Calculated properties

## CuCrP2Se6 (space group C2)
r2SCAN+rVV10 results
E_exf per unit area: 17.6 meV/Å^2
exfoliation energy excluding the vdW contribution: 3.4 meV/Å^2

## Ca₂CdP₂ (space group Cmc2₁, orthorhombic)
DD-r2SCANH with spin-orbit coupling results
computed band-gap energy: 2.2 eV
experiment: optical gap = 1.98 eV (at an unstated temperature, by optical measurements)

## δ-dinickel silicide, without spin polarization
DFT (r2SCAN) results
formation energy: -0.5 eV per atom
experiment: Ni2Si (orthorhombic, Pnma): formation enthalpy = -34.1 kcal/mol (298 K)

## KMo₃Se₃(101̄0) surface (space group P6₃/m, hexagonal)
DFT (r2SCAN) results
r²SCAN ΔE_ads(H): 0.96 eV
r²SCAN ΔE_ads(N): 2.08 eV
hydrogen adsorption energy minus nitrogen adsorption energy with the r2SCAN meta-GGA functional: -1.122 eV

## Ti₂Ge(101) surface (space group I4/mcm, tetragonal)
RPBE results
remark: on (101), with the saddle 0.50 eV below the gas
RPBE activation energy for H₂O dissociation from the gas phase: 0.00 eV

## NbO(AsO₄) (space group P4/n, tetragonal)
G₀W₀@r2SCAN (with r2SCAN's spin-orbit coupling added) results
computed direct QP gap (G₀W₀+SOC): 5.69 eV
computed direct QP gap minus fundamental QP gap (G_0W_0, SOC included): 0.21 eV

## HfTe₃ (hafnium tritelluride) (space group P2₁/m, monoclinic), compare: mixture
BEEF-vdW against the same mixture relaxed again results
ΔE vs. competing-phase mixture (BEEF-vdW): 26 meV atom⁻¹

## V₂GaN(101̄1) surface (space group P6₃/mmc, hexagonal)
DFT (r2SCAN) results
surface energy: 1.9 J/m²